* α-berlinite (AlPO4): PBE volume 14 Å³/atom [expt.: volume = 12.89 Å³/atom (diffraction)]
* spinel HgCr2O4: PBEsol+DMFT at 600 K, paramagnetic largest instantaneous local moment along one axis by DMFT 3.07 μB, paramagnet's largest lasting local moment along one axis by DMFT 2.9 μB, gap of the paramagnet by DMFT 1.8 eV
* LiGeSbO4 (P1, No. 1): r2SCAN+U volume 14 Å³/atom
* Mn8CoGa (Pmn21, No. 31): r2SCAN largest atomic moment 3.85 μB, magnetisation 0.00 T, size of the spin polarisation at Fermi level 0.0 %
* Hf3Co4CuB2 (P4/mbm, No. 127): r2SCAN largest atomic moment 1.15 μB, magnetisation 0.36 T, size of the spin polarisation at Fermi level 73 %, lead of parallel spins over the best other order 20.2 meV per magnetic atom
* ThMnNi4 (Cmmm, No. 65): r2SCAN density 9.99 g/cm³, cohesive energy 5.00 eV/atom, states at Fermi level 0.485 per eV per atom
* V2FeBeP2 (Pccm, No. 49): r2SCAN+rVV10 magnetic moment 0.0 μB/atom
* CsCl-type RbI: r2SCAN electronic permittivity by r2SCAN 3.10 [expt.: RbI (Fm-3m): electronic permittivity = 2.6 (square of refractive index)]
* CaSe·2H2O (P4mm, No. 99), compare: mixture: RPBE volume in RPBE 12.14 Å³ per atom, formation energy in RPBE -1.096 eV per atom
* KLiSO4 (P31c, No. 159): HSE06 computed band gap 7.3 eV
* RbNaTe (P4/nmm, No. 129): HSE06 computed band gap 2.8 eV
* SrSO4 (I41/amd, No. 141): PBE computed least direct gap 5.49 eV
* LiCdBO3 (P-6): r2SCAN bulk modulus 97 GPa
* NiPdHg4 (P4/mmm, No. 123): r2SCAN volume 21 Å³/atom
* RbF·2H2O (I4mm): r2SCAN+rVV10 density 2.68 g/cm³, cohesive energy 3.59 eV/atom
* Rb2MnF4 (I-42m, No. 121): r2SCAN+U largest atomic moment 4.04 μB, magnetisation 0.31 T, lead of parallel spins over the best other order 0.0 meV per magnetic atom
* EuAuSi (P63/mmc, No. 194): r2SCAN density 9.08 g/cm³, energy above competing phases 18 meV/atom, cohesive energy 4.19 eV/atom, states at Fermi level 1.07 per eV per atom
* Cs3SrInPb3 (Cmc21): HSE06 computed least direct gap 0.90 eV
* ordered LiMg0.8Hg0.2 (C2/m, No. 12): r2SCAN magnetic moment 0.0 μB/atom
* Ba3Tb2O5Cl2 (I4/mmm): r2SCAN+rVV10 density 6.02 g/cm³, energy above competing phases 6 meV/atom
* Si2H5O(OH) (Cc, No. 9): r2SCAN+D4 density 1.38 g/cm³
* NdMnGe3 (Cm, No. 8): r2SCAN (remark: 4f moments left out) magnetic moment 0.0 μB/atom
* MnAlF5 (Cmcm, No. 63): r2SCAN+U density 3.47 g/cm³, energy above competing phases 12 meV/atom [expt.: MnAlF5 (Ama2): density = 3.52 g/cm³ (pycnometry)]
* BaAu2Se2 (C2/m, No. 12): r2SCAN+rVV10 density 8.39 g/cm³, energy above competing phases 46 meV/atom, cohesive energy 4.00 eV/atom